Simulation summary

compound  symmetry  theory  volume [Å³/atom]  measured
Cs1 O3 P1  P213  r2SCAN0  20.3  -
Fe1 Mg2 W1  P4/nmm  r2SCAN  17.9  -
Cr2 Ge1 Zn1  P21/m  r2SCAN  14.9  -
F4 Si1  I-43m  r2SCAN  15.5  volume 15.83 Å³/atom (diffraction)